Simulation summary

| Compound | Symmetry | System | Functional | Remark | Result | experiment |
|---|---|---|---|---|---|---|
| Be–Cd pair (neutral atoms, isolated) | - | lowest electronic state found, spin-unrestricted | scalar-relativistic r2SCAN | - | expectation value of S² (2.6 Å apart) 0.00 | - |
| H-free amorphous silicon oxycarbide with 9 at.% C (Si42C10O64 model) | - | one H2 molecule, at one cell's lowest site, centred 2.92 Å from the nearest atom of the undisturbed glass, closest contact H to O 2.63 Å | r2SCAN+rVV10 | not checked against measurements; the glass is a bond-switching model | solution energy (from the free gas, negative if bound) -0.12 eV; zero-point correction to the solution energy 0.07 eV | - |
| EtOH adsorbed on hydroxylated monoclinic ZrO2(-111), with 4.5 bridging OH per nm² | - | coverage 0.75 per nm², intact | RPA@PBEsol//r2SCAN+rVV10 | not checked against measurements; a bond of the surface opens | adsorption energy (negative if bound) -1.18 eV | - |
| amorphous mixed oxide of indium, gallium and zinc in the atomic proportions 1:4:1 | - | Ga atom (bonded to 5 O; 3.36 Å from the defect) at interstitial H (charge -1; as H on metal; nearest metals Ga at 1.5 Å, Zn at 1.7 Å, Ga at 2.9 Å, Ga at 3.3 Å and Ga at 3.4 Å) | HSE06 on r2SCAN geometries | such values missed their lab check; a learned potential made the glass; usually not the lowest form at this charge | quadrupole coupling C_Q of ⁷¹Ga 12.2 MHz | - |
| amorphous Ga-Zn oxide (Ga:Zn = 1:5) | - | Zn atom (bonded to 4 O at 1.94 to 2.01 Å), defect-free, quenched sample 1 | r2SCAN meta-GGA | such values missed their lab check; a learned potential made the glass | quadrupole coupling C_Q of ⁶⁷Zn 21.4 MHz; field-gradient asymmetry η 0.68 | - |
| tantalum(III) nitride | P-62m, #189 | - | rev-vdW-DF2 | - | volume 11 Å³ per atom | volume = 11.34 Å³/atom (diffraction) |
| porous organosilicate glass (SiCOH) with two methyl groups to three Si (modelled as Si27C18O45H54) | - | reaction Si-CH3 + HCl → Si-Cl + CH4 of one molecule with one Si-CH3 bond, at one 1.84 Å bond picked for a low product, with the attacked Si bonded to 3 O and 1 C, and the leaving C to 3 H and 1 Si at angles of 110°, 111° and 111° to the bond | PBE0-D3(BJ) on r2SCAN+rVV10 geometries | barely checked against measurements; the glass is a bond-switching model; probably about 0.2 eV too low, to judge by coupled cluster on molecules | transition-state energy (relative to the free gas and the empty glass) 1.71 eV; activation barrier (from the molecule's lowest state beside the bond) 2.14 eV | - |
| dissociative electron ionisation of an isolated SiHF molecule into SiF⁺, atomic hydrogen and 2 outgoing electrons | - | - | CCSD(T)//ωB97X-D3(BJ) | not checked against measurements | thermochemical threshold energy at 0 K 10.52 eV | - |
| (di-sec-butylamino)silane adsorbed on α-cristobalite SiO2(101) with 4.9 single silanols per nm² | - | coverage 0.61 per nm², intact | rev-vdW-DF2//r2SCAN+rVV10 | the same calculation in r2SCAN+rVV10 missed its lab check | adsorption energy (negative if bound) -0.65 eV | - |
| amorphous mixed oxide of indium, gallium and zinc in the atomic proportions 4:2:3 | - | In atom (bonded to 6 O; 2.79 Å from the defect) at interstitial H (charge +1; as a hydroxyl; nearest metals Zn at 2.4 Å, Zn at 2.5 Å, Ga at 2.6 Å, In at 2.7 Å and In at 2.8 Å) | r2SCAN meta-GGA | such values missed their lab check, which had only other elements; a learned potential made the glass | quadrupole coupling C_Q of ¹¹⁵In -78 MHz; field-gradient asymmetry η 0.51 | - |
| gas-phase dissociative ionization e⁻ + NEt → C2H5 + N⁺ + 2 e⁻ | - | parent molecule: ethylnitrene | r2SCAN-D4//ωB97X-D3(BJ) | not checked against measurements | thermochemical threshold energy at 0 K 17.87 eV | - |
| gaseous GaMe2(NH3) | - | name: amminedimethylgallium | CCSD(T)//ωB97X-D3(BJ) | not checked against measurements | vertical ionization energy 6.01 eV; adiabatic ionization energy 4.93 eV; vertical electron affinity 0.30 eV; adiabatic electron affinity (the anion is in loosely held pieces) 0.68 eV; anion vertical detachment energy (the anion is in loosely held pieces) 1.55 eV | - |
| decomposition of adsorbed RuH(PF2)(PF3) to adsorbed RuH(PF3) and adsorbed PF2 on the Ru(0001) surface | - | - | harmonic transition-state theory on optB88-vdW//rev-vdW-DF2 | the same calculation in rev-vdW-DF2 missed its lab check on barriers; a bond is so stretched that an adsorbate may be little more than its pieces; a ligand is bound by another atom than usual; the barrier may be too low, as DFT didn't follow the whole path; an earlier saddle may be higher | log10 of the backward rate constant in s⁻¹ (300 °C, per site at unit coverages) 6.2 | - |
| W-substituted InGaZnO4 (R3m, 25% of the Zn sublattice, 3.1×10²¹ cm⁻³) | - | crystal with Ga and Zn in separate layers, periodic array of neutral dopants, at the undoped r2SCAN lattice, site symmetry m, no spin-orbit coupling | LAK on r2SCAN geometries | not checked against measurements; another form is close in energy, and other methods may prefer it; its carriers are neither clearly free nor bound; the valence band edge is ill-defined | mean energy of the lowest majority-spin W d level in the conduction band (above the valence band edge) 2.44 eV; bottom of the lowest majority-spin W d level in the conduction band (above the valence band edge) 1.95 eV; top of the lowest majority-spin W d level in the conduction band (above the valence band edge) 3.72 eV; filling of the lowest majority-spin W d level in the conduction band 100 %; share on W of the lowest majority-spin W d level in the conduction band 67 % | - |
| perovskite SrTiO3 with 2 Zr for Ti in 8 formula units | - | one quasi-random cell, stress-free, space group Cc | DD-PBE0 on r2SCAN+rVV10 geometries | not checked against measurements | theoretical band gap 3.9 eV | - |
| pristine RuAl(110) | - | Zn atom (bonded to 2 C, and to 2 Al and 2 Ru of the surface) of intact adsorbed ZnEt2, coverage 1.00 per nm² | r2SCAN ΔSCF on r2SCAN+rVV10 geometries | its lab check passed, but had no case like this; its calibration, in a metal, may not carry over; at best metastable, as a reacted form is lower | core-level Zn 2p3/2 binding energy (from the Fermi level, calibrated to one measured line) 1021.42 eV | - |
| bare Ge(100) in the p(2×2) buckled-dimer reconstruction | - | C atom (in CH3; bonded to 3 H, and to Ge of the surface) of reacted InMe3 (split into C2H6In (on Ge) and CH3 (on Ge)), coverage 0.78 per nm² | PBEsol ΔSCF on r2SCAN+rVV10 geometries | not checked against measurements; other products may be lower | core-level C 1s binding-energy shift (relative to C bonded to 3 H and In in gaseous InMe3) -0.87 eV | - |
| an O vacancy with added 2 H near the interface of amorphous Al2O3 on amorphous InGaZnO4 | - | 1.4 Å into the amorphous Al2O3 from interface 2 | r2SCAN meta-GGA | one site in one model; shallow levels aren't counted; the passivant doesn't stay bonded at the defect; includes a wider rearrangement of the stack | stable charge across the gap of amorphous InGaZnO4 4 e | - |
| Mo(N(CH3)2)4 adsorbed on Mo(110) precovered with 4.6 O per nm² | - | 1.75 nm² cell | RPBE//rev-vdW-DF2 | the same calculation in rev-vdW-DF2 missed its lab check on clean surfaces | adsorption energy (negative if bound) -0.07 eV | - |
| L12 scandium trialuminide | Pm-3m, #221 | Co at the Sc position (Co_Sc) | DFT (PBEsol) | not checked against measurements | change in formation energy at a hydrostatic volume change of -1.5% -58 meV; change in formation energy at a hydrostatic volume change of +1.5% 52 meV; change in formation energy at -2% biaxial strain in the (001) plane in the most favourable orientation -267 meV; change in formation energy at +2% biaxial strain in the (001) plane in the most favourable orientation 12 meV; change in formation energy at -1% strain under uniaxial stress along [100] in the most favourable orientation -52 meV; change in formation energy at +1% strain under uniaxial stress along [100] in the most favourable orientation -31 meV | - |
| Al at the coincidence-site interface formed by joining Cu(111) to Ru(0001) | - | one solute atom per 0.72 nm², matched at 13:12 surface cells, rotated by 16.1°, Ru strained by -2.7% and -2.7% | r2SCAN meta-GGA | not checked against measurements; an idealized interface, with no sites tried inside the Ru; the conductor would break within itself first | free-surface segregation energy from a substitutional site in bulk Cu (negative if bound) (solute on the Cu fracture surface) -0.17 eV | - |
| wurtzite zinc monoxide | - | Bi at the Zn position (Bi_Zn), in its lowest form at each charge | HSE06 hybrid DFT | not checked against measurements | relaxation volume (charge +1, Fermi level at the valence band top) 14.8 Å³; relaxation volume (charge +1, Fermi level at the conduction band bottom) 17.4 Å³; slope of the formation energy with tensile biaxial strain in the (001) plane (charge +1, Fermi level at the valence band top) -161 meV/%; slope of the formation energy with tensile strain under uniaxial stress along [100] (charge +1, Fermi level at the valence band top) -45 meV/% | - |
| O* on Al/Ir-terminated IrAl(110) | - | 2.0 O atoms/nm², most stable site | rev-vdW-DF2 | this method missed its lab check on pure metals | adsorption energy (O taken from gaseous H2O minus H2, negative if exothermic) -0.40 eV | - |
| a-Si3N4 slab terminated by NH2 (4.3 nm⁻²) and NH (4.3 nm⁻²) | - | reaction N-H* + Hf(NO3)4 → N-Hf(NO3)3* + HNO3 at a full inhibitor layer of acetylacetone (enol) (bound by Hacac + NH2* → C5H7O2* + NH3; 3.4 per nm²), 1.16 nm² cell | r2SCAN+rVV10 | not checked against measurements; from a constrained structure, not a true saddle; its edge-sharing tetrahedra may be unusually reactive; one patch of a glass that a learned potential made; the slab has a lower form | transition-state energy (relative to the separated reactants) 3.45 eV; activation barrier (from the adsorbed state) 5.11 eV; shift of the transition-state energy by the inhibitor (inhibited less uninhibited surface, each at its best site) 4.23 eV | - |
| vacant O site in amorphous InGaZnO4 (270 K/ps quench) | - | 168-atom sample no. 6, Fermi level at the conduction band minimum, against ½O2 | r2SCAN meta-GGA | a learned potential made the glass; not checked against measurements | lowest formation energy plus long-range migration barrier (charge +2) 3.21 eV | - |
| SiO2/Si(110) interface | - | Si dangling bond (backed by three Si, a centre of the Pb family) with added F near the interface, 0.8 Å into the Si from interface 2 | HSE06 hybrid DFT | one site in one model; the site was built around H, so may be tight; a lower structure may be missing; not checked against measurements | passivation reaction energy (negative if exothermic) exchanging atoms with F2 molecules (Fermi level at mid-gap of Si) -4.57 eV; passivation reaction energy (negative if exothermic) from HF, releasing 1/2 H2 (Fermi level at mid-gap of Si) -1.66 eV | - |
| scandium-doped ZrO2 in the polar Pca2_1 phase, Sc on 6.25% of cation sites with compensating V_O on 1.56% of O sites | - | (111) film at -1% biaxial strain, one quasi-random Zr30Sc2O63 cell, uniform polarization reversal with oxygen crossing the cation planes, through Pbcm | r2SCAN+rVV10 | - | mean travel of the anions relative to the cations 0.695 Å; effective charge of an anion over its travel -2.01 e | - |
| Rh–Tl pair (neutral atoms, isolated) | - | lowest electronic state found, classical scattering by the repulsive part of the potential, by centre-of-mass energy | scalar-relativistic CCSD(T) | not checked against measurements | momentum-transfer cross section (at 100 eV) 5.65 Å² | - |
| ferroelectric orthorhombic hafnium(IV) oxide | - | diffusion of interstitial Co, path: the lowest for long-range travel along one line, charge +3 | DFT (PBEsol) | a change of spin could lower the barrier; not checked against measurements | migration barrier 2.98 eV; migration volume (positive if pressure raises the barrier) -1.0 Å³ | - |
| W(C6H6)2/t-WSi2(112) (Si-terminated) | - | - | detailed balance with unit sticking on r2SCAN+rVV10//rev-vdW-DF2 | the same calculation in rev-vdW-DF2 missed its lab check on binding energies | log10 of the desorption rate constant in s⁻¹ (200 °C) 3.4; log10 of the desorption rate constant in s⁻¹ (300 °C) 5.8; log10 of the desorption rate constant in s⁻¹ (400 °C) 7.4 | - |
| copper | Fm-3m, #225 | substitutional S on the Cu site at the maximum of the generalized stacking fault energy (GSFE) curve for 1/6[11-2] slip on the (111) plane | r2SCAN meta-GGA | not checked against measurements | segregation energy (on the site nearest the fault plane, negative if bound) -0.188 eV; change in the fault energy per 1% of sites (estimated for a dilute random solution) -12.0 mJ/m² | - |
| Al-doped tetragonal (P42/nmc) HfO2 with Al on 6.25% of cation sites and compensating vacancies on 1.56% of O sites | - | clamped to the polar phase's (111) plane at +1% biaxial strain, in its own lowest orientation, one quasi-random Hf30Al2O63 cell | DFT-LDA | not checked against measurements; the tetragonal cell is distorted, and is tetragonal only on average | theoretical band gap (counting any defect levels) 4.2 eV | - |